Simulation summary

| compound | symmetry | system | experiment | method | remark | result |
|---|---|---|---|---|---|---|
| CoNi2Pd | P4/mmm | -2% biaxial strain in the (001) plane | - | DFT (PBEsol) | - | magnetic moment per atom 0.8 μB/atom |
| MnPd₆Ta | P4/mmm | - | - | DFT (r2SCAN) | - | magnetic moment per atom 0.6 μB/atom |
| BrI₂Pt | C2/c | (001) in-plane biaxial strain of -2% | - | hybrid DFT (HSE06) | - | lattice parameter a 7.140 Å; cell parameter along the b axis 11.91 Å; c 13.33 Å; density 6.343 g cm⁻³; mean distance to the closest neighbouring atom 2.539 Å; minimum first-shell coordination distance d_min of I 2.611 Å |
| AlAsGa₅N₅ | P3m1 | 6 GPa | - | MS-PBEl | doubtful: the k-mesh, or the interpolation on it, may be too coarse | density of states N(E) averaged over approximately E_F ± 0.4 eV 0.098 states/eV per atom |
| Ba₃O₈Si₂Sr | Amm2 | - | - | MACE-MPA-0 (machine-learned potential) | - | lowest optical phonon frequency at Γ (imaginary shown as negative) -205.7 cm^-1 |
| CuPt₈ | I4/mmm | - | - | MACE-MPA-0 (machine-learned potential) | - | volume per atom 15 A^3/atom |
| Al₂Co₄MgMn | Pmmm | - | - | mBEEF | - | magnetic moment per atom 0.7 μB/atom |
| Ca₂CoO₂S₂Zn | P3m1 | - | - | B3PW91 | - | absorption edge at α = 10 μm⁻¹ 3.782 eV; optical reflectance for 589 nm light 12.11 %; refractive index at 589 nm 2.068; extinction coefficient k at 589 nm 0.000; refractive index at 193 nm 2.381; extinction coefficient k at 193 nm 0.335 |
| 33R-silicon carbide | R3m | +2.4% biaxial (10-10) strain at constant perpendicular cell length | unstrained SiC (33R, R3m): band gap 3.0 eV | GFN1-xTB (tight binding) | - | computed E_g 2.2 eV |
| Mg₃Se₄Ta | Cmmm | - | - | DFT (r2SCAN) | - | density 5.998 g cm⁻³; mean distance to the closest neighbouring atom 2.688 Å; lattice parameter a 7.881 Å; cell parameter along the b axis 10.92 Å; c 3.665 Å; ⟨d⟩ from the Se site to its 6 NNs 2.704 Å |
| BaF₆NaV | P312 | +1% biaxial (0001) strain at constant perpendicular cell length | - | hybrid DFT (HSE06) | - | mean distance to the closest neighbouring atom 2.069 Å; minimum first-shell coordination distance d_min of F 1.955 Å; distance from F to its farthest first-shell neighbor 1.955 Å |
| Ru2AgNiAl4 | P4mm | - | - | HISS+SOC | - | volume per atom 14 A^3/atom |
| BiFrMn | P4/nmm | lattice parameters set to FrMnSb values | - | SCAN0 | - | computed E_g (direct) 1.732 eV; largest single-site spin moment (m_max) 4.437 μ_B |
| C₁₄H₁₂O₈S₄ | P-1 | (001) in-plane biaxial strain of +1% | - | HSE06+D3 | - | distance from C to its farthest first-shell neighbor 1.485 Å |
| WSe₂ (tungsten diselenide) | P-6m2 | (0001) in-plane biaxial strain of -3% | WSe2 (monolayer, P63/mmc): hole mass 0.45 m_e (monolayer, temperature dependence of Shubnikov-de Haas oscillation amplitude) | r2SCAN+D3(BJ) | - | directionally averaged hole effective mass (harmonic mean) 0.621 m_0; energy difference ΔE with respect to the unstrained lattice 29.95 meV per atom; average in-plane stress (tensile positive) -7.886 GPa |
| CsI₆MnSc | P312 | - | - | hybrid DFT (HSE06) | - | largest single-site spin moment (m_max) 4.516 μ_B |